formula, symmetry, case, theory, remark, result, experimental value
diyttrium tritelluride, "Fddd, No. 70", -, r2SCAN+D4, -, bulk modulus 34 GPa, -
rock-salt scandium monosulphide, "Fm-3m, No. 225", -, r²SCAN, -, ΔEf -2.1 eV/atom, "formation enthalpy -413 kJ/mol (powder, 298 K, mass-loss Knudsen effusion)"
Be1 Ge1 Te4 Tl2, "I-42m, No. 121", -, "HSE06 with spin-orbit coupling where it matters, at 300 K", -, "m*_DOS,e (HSE06) 1.01 m₀", -
Sc3Ge, P42/n, -, r²SCAN, the magnetic order is undecided, maximum local magnetic moment 0.33 μ_B; μ_0M_s 0.20 T; magnitude of the spin polarization at the Fermi level 1 %; energy by which FM order is favored over the best competing order 0.0 meV per magnetic atom, -
C2 Nb1 Zr1, "I41/amd, No. 141", -, r²SCAN, -, computed band-gap energy 0.0 eV, -
YAuSi, P63mc, -, GGA-PBEsol, -, bulk modulus 99 GPa, -
Na3HfNbSi3O12, Cc, -, r²SCAN, -, ε_elec from r2SCAN 3.08, -
Nb2 O17 Zr6, "C2, No. 5", -, r2SCANh, -, computed band-gap energy 4.3 eV, -
Au1 In1 Sr1, "Pnma, No. 62", -, r2SCAN+rVV10, -, computed band-gap energy 0.0 eV, -
C1 Ni2 Ta4, "Fd-3m, No. 227", -, r²SCAN, -, width of the photon-energy interval showing hyperbolic behaviour 0.00 eV; metric chroma (C*) 1; lightness in CIE L*a*b* colour space 77; color coordinate a* 1; b* component in CIE L*a*b* color space 1; lowest plasma energy ħω_p over all polarisations 1.84 eV, -
CrVO4-type vanadium(III) orthophosphate, "Cmcm, No. 63", "temperature: 300, mass of: V, mass: 300.0", "Boltzmann equation in r2SCAN+U, with V's mass set to 300", -, "mean phonon Γ/ω at 300 K (r2SCAN+U BTE, atomic mass of one species altered) 1.08 %; off-diagonal fraction of the phonon thermal conductivity at 300 K in an r2SCAN+U BTE calculation with the mass of one atomic species changed 0.75 %; ratio of four-phonon to total scattering for heat-transporting modes at T = 300 K in an r2SCAN+U BTE calculation with the mass of one atomic species altered 4.6 %; mean free path Λ50 at which the normalised cumulative κ_lat reaches 0.5 (r²SCAN+U BTE, one element's mass modified, T = 300 K) 170.2 nm", -
Li1 O5 Si1 Ta1, "P21/c, No. 14", -, G₀W₀@r2SCAN (with r2SCAN's spin-orbit coupling added), -, computed direct QP gap (G₀W₀+SOC) 6.41 eV; computed difference between the direct and fundamental band gaps (G0W0+SOC) 0.00 eV, -